{"formula": "C9H3BrOS2", "sg": "P-1, triclinic", "xc": "r2SCAN+rVV10", "C 2p PDOS per atom integrated over occupied states": 2.7, "occupied C 2p band center relative to the valence band maximum [eV]": -5.04, "H 1s PDOS per atom integrated over occupied states": 0.7, "occupied H 1s band center relative to the valence band maximum [eV]": -6.88, "O 2p PDOS per atom integrated over occupied states": 4.6, "occupied O 2p band center relative to the valence band maximum [eV]": -3.73}
{"formula": "La2CCl", "sg": "R-3m, rhombohedral", "xc": "DFT-r2SCAN", "remark": "metallic, and in good metals electrons carry most of the heat", "κe (Wiedemann–Franz, 300 K) [W/(m K)]": 16, "bulk/shear modulus ratio": 1.98, "compressional wave velocity [km s⁻¹]": 4.46, "S-wave velocity VS [km s⁻¹]": 2.45, "average speed of sound [km s⁻¹]": 2.73, "Debye temperature (ΘD) [K]": 283, "minimum lattice thermal conductivity [W/(m K)]": 0.63}
{"formula": "MgPtAsO6", "sg": "P-31c, trigonal", "xc": "DFT-HSE06", "computed Eg (one spin channel) [eV]": 4.53}
{"formula": "GeSe", "sg": "I4/m, tetragonal", "xc": "DFT-HSE06", "computed energy gap [eV]": 1.29, "measured": "GeSe (Pnma): band gap = 1.13 eV (single crystal, room-temperature absorption)"}
{"formula": "CaLaPdGe2", "sg": "C2/m, monoclinic", "xc": "DFT-r2SCAN", "elastic constant C46 [GPa]": 0.8}
{"formula": "LaMnIn5", "sg": "P4/mmm, tetragonal", "xc": "DFT-r2SCAN", "remark": "metallic, and in good metals electrons carry most of the heat", "bulk/shear modulus ratio": 1.75, "compressional wave velocity [km s⁻¹]": 3.64, "S-wave velocity VS [km s⁻¹]": 2.07, "average speed of sound [km s⁻¹]": 2.30, "Debye temperature (ΘD) [K]": 234, "minimum lattice thermal conductivity [W/(m K)]": 0.50}
{"formula": "CsAgTe", "sg": "P-6m2, hexagonal", "xc": "r2SCAN with spin–orbit coupling", "r2SCAN gap with SOC [eV]": 0.79}
{"formula": "Ag3VO4", "sg": "Pmn2_1, orthorhombic", "xc": "DFT-r2SCAN", "mean Bader charge on silver atoms [e]": 0.69, "mean Bader charge on vanadium atoms [e]": 2.22, "mean Bader charge on oxygen atoms [e]": -1.07}
{"formula": "ScAuSi", "sg": "P2_1/m, monoclinic", "xc": "DFT-HSE06", "computed energy gap [eV]": 0.00}
{"formula": "Sr2GeSe2S2", "sg": "P2_1/m, monoclinic", "xc": "r2SCAN+rVV10", "bulk/shear modulus ratio": 1.91, "compressional wave velocity [km s⁻¹]": 3.94, "S-wave velocity VS [km s⁻¹]": 2.19, "average speed of sound [km s⁻¹]": 2.44, "Debye temperature (ΘD) [K]": 244, "minimum lattice thermal conductivity [W/(m K)]": 0.52}
{"formula": "Li5Mn5O12", "sg": "C2/m, monoclinic", "xc": "r2SCAN+U", "formation energy from the elements [eV/atom]": -2.05}
{"formula": "Ca4In2N", "sg": "I4_1/amd, tetragonal", "xc": "DFT-r2SCAN", "density of states at the Fermi level [per eV per atom]": 0.28}
{"formula": "CsNa3Hg4F12", "sg": "Im-3, cubic", "xc": "DFT-r2SCAN", "mean Bader charge on cesium atoms [e]": 0.92, "mean Bader charge on sodium atoms [e]": 0.91, "mean Bader charge on mercury atoms [e]": 1.32, "mean Bader charge on fluorine atoms [e]": -0.74}
{"formula": "NaBePO4", "sg": "I-4, tetragonal", "xc": "DFT-r2SCAN", "NN P–O separation [Å]": 1.54, "NN Be–O separation [Å]": 1.63, "NN Na–O separation [Å]": 2.33}
{"formula": "Sc3Cu2Ga", "sg": "P4/mmm, tetragonal", "xc": "DFT-r2SCAN", "unscreened Drude plasma frequency ħω_p [eV]": 4.26, "minimum principal-axis bare plasma energy ħω_p,min [eV]": 3.60, "lowest bulk plasmon energy [eV]": 13.45, "−ε1/ε2 at 633 nm": 0.04, "solar absorptivity of the opaque material [%]": 46, "daylight transmittance of a 10 nm film [%]": 34}
{"formula": "CaCoNi", "sg": "Imma, orthorhombic", "xc": "DFT-r2SCAN", "Vzz(Ca) [×10²¹ V/m²]": -0.61, "quadrupole asymmetry parameter for calcium": 0.84, "magnitude of CQ(Ca) [MHz]": 0.605, "frequency of the uppermost Ca NQR line [MHz]": 0.120, "Vzz(Ni) [×10²¹ V/m²]": 3.28, "quadrupole asymmetry parameter for nickel": 0.45}